Q: What does SevenNet-l3i5 (machine-learned potential) give for TaW6 (space group Fmmm) (-1% biaxial strain in the (010) plane)?
A: The volume is 16.3 Å³/atom.

Q: What does GGA-PBE give for ordered Zr1.5Ti0.5N (space group No. 74) (atomic ordering with Imm2 symmetry)?
A: The volume is 15.2 Å³/atom.

Task: estimate the PET-MAD-S 1.6 (machine-learned potential) result for BiGaS2Te (space group Imm2).
Answer: volume 33.6 Å³/atom

Task: estimate the CHGNet 0.3.0 (machine-learned potential) result for zinc-blende CdO.
Answer: volume 17.1 Å³/atom
Experiment gives CdO (Fm-3m) a volume of 12.94 Å³/atom (diffraction).